Al4GaSb5 (R3m), under biaxial strain of +0.75% in the (0001) plane | PET-OMAD-S (machine-learned potential) | mean atomic volume 29.4 Å3/atom
SnAl2CdO6 (P-6m2) | SevenNet-l3i5 (machine-learned potential) | frequency of the lowest Γ-point optical mode (negative values denote imaginary frequencies) -242.7 cm-1
Sn4S2TeSe (Pm) | HSE06 | calculated minimum direct band gap 1.107 eV
strontium stannate (P3m1) | PBE | density 5.930 g/cm3 | mean distance to the closest neighbouring atom 2.214 Å | lattice constant a 3.668 Å | c-axis length 6.111 Å | average distance from the Sn site to its 7 nearest neighbors 2.276 Å [observed: SrSnO3 (perovskite, Pnma): density = 6.434 g/cm³ (from unit-cell volume)]
Sn3Ge4SeTe6 (Cm) | HSE06 | calculated minimum direct band gap 0.575 eV
γ-germanium telluride (Pnma) | HSE06 | calculated bandgap energy 0.64 eV [observed: GeTe (amorphous): optical gap = 0.7 eV (298 K, Tauc gap)]
VZrSiGe (Pmm2), at 5 gigapascals | PBEsol | lattice constant a 3.587 Å | lattice parameter b 7.244 Å | c-axis length 4.764 Å | density 6.516 g/cm3 | mean distance to the closest neighbouring atom 2.538 Å | shortest Ge–neighbor distance in the first coordination shell 2.489 Å
CZTSe (I-42m) | PBEsol | E_f -0.37 eV atom⁻¹ [observed: Cu2ZnSnSe4 (I-4): formation enthalpy = -392 kJ/mol (calorimetry of direct synthesis from the elements)]
InBN2 (P-4m2) | LAK | direction-averaged hole mass mh (harmonic mean) 0.368 m0
Nb4TaP5 (P-6m2) | PBEsol | mean atomic volume 15.6 Å3/atom
AlBN2 (P3m1), -3% uniaxial strain along [11-20] | PBEsol | direction-averaged hole mass mh (harmonic mean) 0.867 m0 | strain energy per atom 9.041 meV/atom | uniaxial stress (+ tensile, − compressive) -11.43 GPa
Hg2Cd3S4Se (R3m) | revPBE+D3(BJ) | mean atomic volume 26.0 Å3/atom
Zn2SeTe (P3m1) | PET-OMat-S (machine-learned potential) | frequency of the lowest Γ-point optical mode (negative values denote imaginary frequencies) 42.99 cm-1
Zr3N2O3 (Cmc21), -2.25% biaxial strain in the (001) plane, other dimensions held | r2SCAN (remark: doubtful) | direction-averaged hole mass mh (harmonic mean) 1.775 m0 | strain energy per atom 22.88 meV/atom
Hf3TiO8 (P2/m) | LAK | calculated bandgap energy 2.85 eV
boron nitride (Fmm2), -2% [010] uniaxial strain | rev-vdW-DF2 (remark: without LO-TO splitting) | highest Γ-point phonon frequency 1347 cm-1 [observed: unstrained BN (hexagonal, AA' stacking, P63/mmc): highest zone-centre phonon = 1366 cm⁻¹ (Raman spectroscopy)]
Si2GeO6 (C2) | PBE (remark: without LO-TO splitting) | highest Γ-point phonon frequency 1084 cm-1
GeBi4Te7 (P-3m1), at 2 gigapascals | LDA | CBM effective mass 0.10 m0 [observed: GeBi4Te7 (P-3m1): electron mass = 0.27 m_e (conductivity mass, strongly degenerate n-type, reflectivity)]
Hg5ZnS6 (Pm) | Stillinger-Weber (force field) | K0 69 GPa
LuAuSn (F-43m) | MACE-MPA-0 (machine-learned potential) | K0 95 GPa
InZnScO4 (R3m) | r2SCAN | CBM effective mass 0.28 m0
HfTaB2 (P4/mmm) | TPSS | near-Fermi-level density of states (DOS, window half-width ≈ 0.2 eV) 0.316 states/eV per atom | mean Fermi velocity ⟨vF⟩ 7.709 10⁵ m/s
CrTaC2 (P4/mmm) | PET-OMat-S (machine-learned potential) | mean atomic volume 10.3 Å3/atom
titanium nitride, -2% [001] uniaxial strain | rSCAN | mean atomic volume 9.4 Å3/atom [observed: unstrained TiN (Fm-3m): volume = 9.49 Å³/atom (diffraction)]
Cr3VNi2O8 (Cm) | PBE+U | calculated k-mesh bandgap (can be wider than the actual bandgap, values under 0.1 eV given as 0) 1.94 eV
Sn3Fe13 (Pm-3m), at 10 gigapascals | PBEsol | calculated bandgap energy 0.00 eV
InTlP2 (R3m) | PBEsol | lattice constant a 4.203 Å | c-axis length 20.58 Å | density 6.029 g/cm3 | mean distance to the closest neighbouring atom 2.560 Å
Si5GeN8 (Pm), -2.4% uniaxial strain along [010] | LDA | CBM effective mass 0.70 m0
Ru2BiNaO6 (R3) | RPBE (remark: doubtful: it includes the strain energy of another functional's geometry) | E − E(P4mm) -34.82 meV/atom
GeSiO4 (P2_1) | HSE06@PBE | calculated minimum direct band gap 5.717 eV
TiZrHfN3 (P3m1) | MS2 (remark: doubtful: the k-mesh, or the interpolation on it, may be too coarse) | near-Fermi-level density of states (DOS, window half-width ≈ 0.2 eV) 0.336 states/eV per atom
HgNa2O2 (I4/mmm) | LDA | CBM effective mass 0.59 m0